Simulation summary

PET-OMat-S+D3(BJ) (machine-learned potential) predicts that TiVO3 (space group R3c) (-0.8% biaxial strain in the (11-20) plane) has a volume of 10.6 Å³/atom. PBE+D3(BJ) predicts that NbW3S7Se (space group #6) has a volume of 17.9 Å³/atom. DFT (LDA) gives Cr2Te3 (space group R-3) a volume of 21.9 Å³/atom. In experiments on Cr2Te3 (P-31c), the volume is 24.27 Å³/atom (diffraction). DFT (LDA) gives cuprite-type Ag2O (space group Pn-3m) a volume of 16.6 Å³/atom. In experiments on Ag2O (Pn-3m), the volume is 17.98 Å³/atom (diffraction). rev-vdW-DF2 predicts that graphite (C) (space group P63/mmc) (+1% biaxial strain in the (0001) plane) has a lattice constant a of 2.490 Å, a lattice constant c of 6.652 Å, a density of 2.233 g/cm³, a mean distance to the nearest neighbour of 1.438 Å, a shortest distance from C to its first shell of neighbours of 1.438 Å and a longest distance from C to its first shell of neighbours of 1.438 Å. In the lab, unstrained C (2H graphite, P63/mmc) shows a = 2.47, c = 6.724 Å (X-ray powder diffraction). In the lab, unstrained C (hexagonal (graphite), P63/mmc) shows a density of 2.25 g/cm³. DFT-PBEsol predicts that H4AsF (space group #186) has a mean distance to the nearest neighbour of 1.337 Å and a mean distance from the As site to its 4 nearest neighbours of 1.674 Å. PET-OMat-S (machine-learned potential) predicts that Sc4Ga3N7 (space group #8) (remark: without LO-TO splitting) has a top optical phonon of 631 cm-1. DFT-PBE gives Ca2ZrNbO6 (space group #87) a calculated band gap of 0.00 eV. PET-OMat-S (machine-learned potential) predicts that Ru2MnPt3Ni2 (space group #65) has a shear modulus (Hill average) of 95.17 GPa, a Young's modulus (Hill average) of 238.8 GPa, a Poisson's ratio (Hill average) of 0.255, a longitudinal speed of sound in a polycrystal of 4.448 km/s, a transverse speed of sound in a polycrystal of 2.552 km/s and an elastic Debye temperature of 353.3 K. DFT (LDA) gives 1T-platinum diselenide (under biaxial strain of -2.25% in the (0001) plane) a calculated band gap of 0.00 eV. Experiment gives PtSe2 (1T, P-3m1) a band gap of 0.62 eV (film, bilayer, scanning tunneling spectroscopy). PET-MAD-S 1.6+D3(BJ) (machine-learned potential) predicts that LiH (space group Fm-3m) (-2% uniaxial strain along [111]) has an energy relative to the unstrained cell of 1.082 meV/atom and a uniaxial stress, positive in tension of -2.256 GPa. DFT-PBEsol gives Ti8Mo4CN3 (space group #164) (at 16 gigapascals) a density of states within about 0.4 eV of the Fermi level of 0.802 states/eV per atom. EAM (force field) predicts that AuCuAl4 (space group #97) (-1% uniaxial strain parallel to [001]) has an energy relative to the unstrained cell of 0.248 meV/atom and a uniaxial stress, positive in tension of -0.458 GPa. HSE06@PBE predicts that chalcopyrite MgSiAs2 (space group I-42d) has a calculated band gap of 1.75 eV. Experimentally, it has an optical gap of 1.83 eV (at an unstated temperature). HSE06@PBE gives Ba4MgZnAs4 (space group #23) (under biaxial strain of -1.5% in the (001) plane) (remark: doubtful: the step to a band edge, which was taken from another method's bands, may not hold here) a calculated smallest direct gap of 1.366 eV. DFT-r2SCAN predicts that PtZnSeTe (space group #123) (-2.4% uniaxial strain parallel to [110]) has a mean transverse strain of 0.526 %. DFT-PBE gives CuBiF4 (space group #65) (at 12 gigapascals) a calculated band gap of 0.00 eV. PET-MAD-S 1.6 (machine-learned potential) predicts that Sr2TiZrO6 (space group P4/mmm) (at 4 GPa) has a volume of 12.8 Å³/atom. GW (G0W0 from PBE) gives Ga2S2Se (space group Imm2) (+2.4% biaxial strain in the (100) plane, other dimensions held) a calculated smallest direct gap of 1.681 eV. MACE-MPA-0 (machine-learned potential) predicts that Suzuki-type Li6MgCl8 has a volume of 18.7 Å³/atom. PET-OMat-S (machine-learned potential) gives La2NiSiO6 (space group #123) a lowest optical phonon at the zone centre (negative if imaginary) of -170.5 cm⁻¹. DFT-PBE predicts that Ba2ScTaO6 (space group P4/mmm) (-2.4% biaxial strain in the (001) plane) has a strain normal to the (001) plane of 1.659 %. PBE+D3(BJ) gives WZ gallium(III) arsenide a bulk modulus of 68 GPa. Measurements on GaAs (cubic, F-43m) find a bulk modulus of 75 GPa. DFT-PBEsol gives GST124 (space group #166) (remark: doubtful) a density of states within about 0.2 eV of the Fermi level of 0.326 states/eV per atom. rSCAN gives SrInVO4 (space group #107) (using the SrInCrO4 cell parameters) a density of states within about 0.2 eV of the Fermi level of 0.371 states/eV per atom. MACE-MPA-0 (machine-learned potential) predicts that InGaAl6N8 (space group #12) has a lowest optical phonon at the zone centre (negative if imaginary) of 119.3 cm⁻¹. EAM (force field) gives Fe2Co3Ni (space group #156) (under biaxial strain of +3% in the (11-20) plane) an energy relative to the unstrained cell of 16.60 meV/atom and a mean in-plane stress, positive in tension of 7.492 GPa. PBE+SOC gives Sn4SeS3 (space group #221) (remark: doubtful: the gap is so narrow that the bands may be crossed or inverted) a calculated smallest direct gap of 0.110 eV. Experimentally, SnS0.75Se0.25 (alloy, orthorhombic, Pnma) has a smallest direct gap of 1.2 eV (film, UV-Vis transmission). rev-vdW-DF2 gives hcp palladium (+2.25% [1-100]/[0001] shear strain) a density of states within about 0.2 eV of the Fermi level of 2.375 states/eV per atom, a mean Fermi velocity of 2.245 10⁵ m/s, an energy relative to the unstrained cell of 0.714 meV/atom and a shear stress of 0.662 GPa. DFT-PBE predicts that LaScNiO4 (space group #107) has a density of states within about 0.2 eV of the Fermi level of 0.271 states/eV per atom, a spin polarisation near the Fermi level of -56.12 % and a largest spin moment on one atom of 0.456 μB. DFT-PBEsol gives HMnSe2 (space group #63) a density of states within about 0.2 eV of the Fermi level of 0.544 states/eV per atom, a spin polarisation near the Fermi level of -29.66 % and a largest spin moment on one atom of 3.082 μB. PBE+U predicts that EuTiGe2 (space group #65) has a volume of 22.1 Å³/atom.